First-principles data

According to r²SCAN, Pt2AgZn intermetallic (Pmmm, #47) has a lattice parameter a of 2.841 angstrom, a b-axis lattice constant of 3.659 angstrom, a lattice parameter c of 5.862 angstrom, a crystallographic density Dx of 15.35 g/cm³ and a mean NN distance of 2.715 angstrom. At the GGA-PBEsol level, ordered Cd0.25Zn0.75Te (P-4m2, #115) (remark: doubtful) shows a total (electronic + ionic) dielectric constant of 11.7. At the GGA-PBEsol level, Cd4PbS5 (cadmium lead sulfide) (I4/mmm, #139) (remark: without LO-TO splitting) shows a highest-frequency Γ mode without LO–TO splitting of 275 cm⁻¹. At the GGA-PBEsol level, Rb2AgAuTe2 (P-6m2) shows a stiffness matrix element C44 of 11.37 GPa, a ν (Hill average) of 0.281, a longitudinal sound speed in the polycrystalline material of 2.846 km s⁻¹, a transverse wave speed cT in a polycrystalline solid of 1.572 km s⁻¹ and a Debye temperature ΘD from the average sound velocity of 162.4 K. At the PET-OMat-S (machine-learned potential) level, BeZnSeTe (P3m1, #156) shows a lowest q = 0 optical phonon frequency ν_opt (minus sign if imaginary) of 58.11 cm⁻¹, a direction-averaged lattice contribution to the thermal conductivity at 300 K of 16.83 W/(m K), a basal-plane (⊥ c) lattice thermal conductivity at T = 300 K of 18.34 W/(m K), a lattice thermal conductivity in the c direction at 300 K of 13.83 W/(m K) and a direction-averaged lattice contribution to the thermal conductivity at 300 K with every element isotopically pure of 18.13 W/(m K). According to SOGGA, dilanthanum triselenide (La2Se3) (R-3c, #167) has a formation energy per atom of -1.86 eV/atom. As measured, La2Se3 (I-43d) has a formation enthalpy of -933.5 kJ/mol. At the HSE level, Al7As2Sb5 (R3m, #160) shows a calculated energy band gap of 1.12 eV. According to MACE-MPA-0 (machine-learned potential), RhIn2 (I4/mcm) has a stiffness matrix element C44 of 39.15 GPa, a highest zone-center phonon frequency of the computed cell of 189.8 cm⁻¹, a ν (Hill average) of 0.264, a longitudinal sound speed in the polycrystalline material of 3.761 km s⁻¹, a transverse wave speed cT in a polycrystalline solid of 2.129 km s⁻¹ and a Debye temperature ΘD from the average sound velocity of 256.8 K. According to Stillinger-Weber (force field), ordered HgS0.75Te0.25 (Pmn21, #31) has a modulus of rigidity (Hill average) of 21.06 GPa, an isotropic Young's modulus in the Voigt–Reuss–Hill (VRH) scheme of 56.63 GPa, a highest zone-center phonon frequency of the computed cell of 345.6 cm⁻¹, a ν (Hill average) of 0.345, a longitudinal sound speed in the polycrystalline material of 3.357 km s⁻¹ and a transverse wave speed cT in a polycrystalline solid of 1.635 km s⁻¹. According to HSE, SnPbGe2Si2 (P-1, #2) has an alloy formation enthalpy from the C2/m parent compounds SnGeSi and PbGeSi of 4.689 meV per atom. At the optB88-vdW level, PdGeS3 (C2/m) shows a calculated energy band gap of 1.00 eV. At the HSE level, La2LiCuZn4 intermetallic (Amm2, #38) shows an atomic volume of 20.0 Å^3/atom. At the rVV10 level, V2PtS4Se2 (P3m1, #156) shows a DOS near EF (about ±0.2 eV) of 0.480 states/eV per atom, a near-EF spin polarization of 78.95 % and a largest on-site spin moment of 1.164 μ_B. At the GGA-PBEsol level, Rb2LiTlI4 (rubidium lithium thallium iodide) (P2/m, #10) (remark: without LO-TO splitting) shows a highest-frequency Γ mode without LO–TO splitting of 144 cm⁻¹. According to r2SCAN+SOC, Ni8Sn intermetallic (I4/mmm, #139) ((001) in-plane biaxial strain of -3%) has a calculated energy band gap of 0.00 eV. According to PET-OMat-S (machine-learned potential), Al2NP (P3m1, #156) has a stiffness matrix element C44 of 54.34 GPa, a ν (Hill average) of 0.274, a calculated Vickers hardness (empirical relation) of 9.060 GPa, a longitudinal sound speed in the polycrystalline material of 8.462 km s⁻¹, a transverse wave speed cT in a polycrystalline solid of 4.720 km s⁻¹ and a Debye temperature ΘD from the average sound velocity of 630.9 K. According to DFT-LDA, alpha-RbN3 (I4/mcm) (remark: doubtful: it includes the strain energy of another functional's geometry) has a formation energy per atom of -0.38 eV/atom. When RbN3 (I4/mcm) is measured, the formation enthalpy is -0.4184 kJ/mol (298 K, tabulated standard enthalpy of formation). At the HSE level, ordered CdGeAs0.5P1.5 (C2, #5) (-1% uniaxial strain parallel to [100]) shows an atomic volume of 23.1 Å^3/atom. At the GGA-PBEsol level, BaSrBiF (P4/nmm) (on the lattice of BaCaBiF) (remark: without LO-TO splitting) shows a highest-frequency Γ mode without LO–TO splitting of 214 cm⁻¹. At the rVV10 level, LaFBr2 (P63/mmc, #194) (remark: without LO-TO splitting) shows a highest-frequency Γ mode without LO–TO splitting of 302 cm⁻¹. At the HISS+SOC level, BaAu2O4 (barium gold oxide) (I41/a, #88) shows an atomic volume of 15.1 Å^3/atom. As measured, it has a volume of 15.14 Å³/atom (diffraction). According to GGA-PBEsol, MgHfRuRh (F-43m) has a B0 of 174 GPa. According to GGA-PBEsol, ordered ZnS0.6Se0.4 (Cm, #8) has a formation energy per atom of -0.76 eV/atom. According to HSE, MgCd2Se3 (Cmc21) (+1% biaxial strain in the (001) plane) has a calculated energy band gap of 2.17 eV.